{"compound": "Ga5Rh4Ru", "space_group": "P4/mmm, tetragonal", "method": "SevenNet-0 (machine-learned potential)", "remark": "without LO-TO splitting", "maximum zone-center phonon frequency (no LO-TO splitting) [cm-1]": 216}
{"compound": "AuCaSi2", "space_group": "P6_3/mmc, hexagonal", "method": "SOGGA", "remark": "without LO-TO splitting", "maximum zone-center phonon frequency (no LO-TO splitting) [cm-1]": 285}
{"compound": "ordered Hf0.25Ti0.5Zr0.25N", "space_group": "P3m1, trigonal", "method": "MACE-MPA-0 (machine-learned potential)", "remark": "without LO-TO splitting", "maximum zone-center phonon frequency (no LO-TO splitting) [cm-1]": 620}
{"compound": "ordered Hg0.2Mg0.8S0.2Te0.8", "space_group": "R3m, rhombohedral", "method": "PET-MAD-S 1.6 (machine-learned potential)", "remark": "without LO-TO splitting", "maximum zone-center phonon frequency (no LO-TO splitting) [cm-1]": 361}
{"compound": "Hg2PdY3", "space_group": "P-3m1, trigonal", "method": "HSE06", "remark": "without LO-TO splitting", "maximum zone-center phonon frequency (no LO-TO splitting) [cm-1]": 154}
{"compound": "Al2Mo", "space_group": "Cmmm, orthorhombic", "system": "cell parameters taken from TaAl2", "method": "SevenNet-l3i5 (machine-learned potential)", "remark": "without LO-TO splitting", "maximum zone-center phonon frequency (no LO-TO splitting) [cm-1]": 345}
{"compound": "chalcopyrite AISe", "system": "ε = -4.5% along [110], all other strain components zero", "method": "PET-OMAD-S (machine-learned potential)", "remark": "without LO-TO splitting", "maximum zone-center phonon frequency (no LO-TO splitting) [cm-1]": 217, "lab value": "unstrained AgInSe2 (I-42d): highest zone-centre phonon = 219 cm⁻¹ (single crystal, polarised far-infrared reflectivity at room temperature)"}
{"compound": "A-type yttrium sesquioxide", "space_group": "P-3m1, trigonal", "method": "HSE06", "remark": "without LO-TO splitting", "maximum zone-center phonon frequency (no LO-TO splitting) [cm-1]": 504, "lab value": "Y2O3 (Ia-3): highest zone-centre phonon = 592 cm⁻¹ (powder, Raman)"}